Simulation summary

1. LaFeSi2 in P21/m, neutral Fe-on-Si antisite (3-fold site), 32-atom cell: r2SCAN meta-GGA (remark: doubtful) maximum site-projected spin moment 2.763 Bohr magnetons
2. Eu₂O₂S in P-3m1, (10-11) face, 8.9-Å-thick slab: HISS maximum site-projected spin moment 5.950 Bohr magnetons
3. CdI2-type cobaltous bromide, 2D slab, 2L: HSE12 maximum site-projected spin moment 2.686 Bohr magnetons
4. LaBiO₂Te in I4mm, neutral La vacancy (VLa), simulation box of 25 atoms: r2SCAN meta-GGA (remark: doubtful: the cell, or its vacuum, may be too small for this result) maximum site-projected spin moment 0.343 Bohr magnetons
5. KUF₆ in R-3, (11-20) face, 3.8-Å-thick slab: r2SCAN meta-GGA maximum site-projected spin moment 0.870 Bohr magnetons
6. montebrasite (LiHAlPO₅), neutral Al vacancy (VAl) (site 2 of 2), simulation box of 36 atoms: HSE06 hybrid DFT (remark: doubtful: differences from other cells or methods may come from unequal k-meshes, smearings or other settings) maximum site-projected spin moment 0.427 Bohr magnetons
7. In₁₅RuSb₁₆ in I-43m: DFT (PBEsol) (remark: doubtful: the moment doesn't fit the electron count, so bands are partly filled on this k-mesh) maximum site-projected spin moment 0.305 Bohr magnetons
8. CuSO4 in P21/m, sheet, 1 layer: optB86b-vdW+SOC (remark: not the ground state) maximum site-projected spin moment 0.581 Bohr magnetons, magnitude of the largest atomic orbital magnetic moment 0.071 Bohr magnetons
9. PrAsO4 in I41/a: HSE06 hybrid DFT maximum site-projected spin moment 1.893 Bohr magnetons
10. barium ferroniobate in Fm-3m: DFT (PBEsol) (remark: not the ground state) maximum site-projected spin moment 3.908 Bohr magnetons
11. Fe₆Co₅Ni in P-3m1, (10-10) face, 10.3-Å-thick slab: r2SCAN meta-GGA (remark: doubtful: the result may have an error that comes from the set-up or the analysis) maximum site-projected spin moment 3.274 Bohr magnetons
12. Cs₂RuF₂I₄ in I4/mmm: r2SCAN0 maximum site-projected spin moment 1.808 Bohr magnetons
13. KPrS₂ in R-3m, (11-20) face, 4.1-Å-thick slab: r2SCAN meta-GGA maximum site-projected spin moment 1.877 Bohr magnetons
14. CrTi₃TaC₅ in R3m, substitutional Mn impurity at the Cr site (MnCr), site fraction 1/4: DFT (PBEsol) maximum site-projected spin moment 2.039 Bohr magnetons
15. Sc₂MnTiO₆ in R3: WC maximum site-projected spin moment 4.325 Bohr magnetons
16. UGa3 in Pm-3m, Cd substituting for Ga, 1 in 24: DFT (PBEsol) (remark: doubtful: the result may have an error that comes from the set-up or the analysis) maximum site-projected spin moment 1.926 Bohr magnetons
17. NaFeGe₂O₆ pyroxene, (110) face, 13.1-Å-thick slab: DFT-LDA (remark: not the ground state) maximum site-projected spin moment 4.138 Bohr magnetons
18. Cs2NiCl5 in I4mm, (100) surface, 10.8 Å film: DFT (PBEsol) maximum site-projected spin moment 0.661 Bohr magnetons
19. HfFeCo₄ in F-43m, substitutional Ni impurity at the Co site (NiCo), site fraction 1/16: HSE06 hybrid DFT maximum site-projected spin moment 3.339 Bohr magnetons
20. FeZrBr₆ in C2/m, substitutional Te impurity at the Br site (TeBr) (site 2 of 2), site fraction 1/24: rVV10 (remark: doubtful: the run may have ended in a false, metastable or unconverged electronic or spin state) maximum site-projected spin moment 3.465 Bohr magnetons
21. nickel tantalate in P4₂/mnm: HSEsol maximum site-projected spin moment 1.750 Bohr magnetons [measured: ordered moment 1.6 μB (for Ni, 1.5 K, neutron powder diffraction)]
22. CsFeMo₂O₈ in P-3m1: DFT (PBEsol) (remark: not the ground state) maximum site-projected spin moment 3.888 Bohr magnetons
23. GeCu₂O₄ in Fddd: r2SCAN meta-GGA maximum site-projected spin moment 0.687 Bohr magnetons [measured: GeCu2O4 (I41/amd): ordered moment 0.89 μB (for Cu, 2 K, neutron powder diffraction)]
24. Fe₃Ge in Fm-3m: DFT (PBEsol) maximum site-projected spin moment 2.567 Bohr magnetons [measured: Fe3Ge (Pm-3m): ordered moment 2.2 μB (for Fe, by magnetisation measurements)]